How well do first-principles methods describe Tl2MnSnTe4 (I-42m)?

Lattice constant c
- calculated, DFT-HSE06: 7.159 Å
- calculated, DFT-r2SCAN: 7.129 Å
- measured: 7.108 Å

Volume
- calculated, DFT-r2SCAN: 33.32 Å³/atom
- calculated, DFT-PBEsol: 30.35 Å³/atom
- calculated, GAM: 38.2 Å³/atom
- calculated, CAM-B3LYP: 35.82 Å³/atom
- calculated, DFT-PBE: 33.59 Å³/atom
- calculated, MACE-MPA-0 (machine-learned potential): 34.31 Å³/atom
- calculated, DFT-HSE06: 33.37 Å³/atom
- calculated, r2SCAN+rVV10: 32.06 Å³/atom
- measured: 31.72 Å³/atom (175 K, diffraction)

Lattice constant a
- calculated, DFT-r2SCAN: 8.647 Å
- calculated, DFT-HSE06: 8.637 Å
- measured: 8.45 Å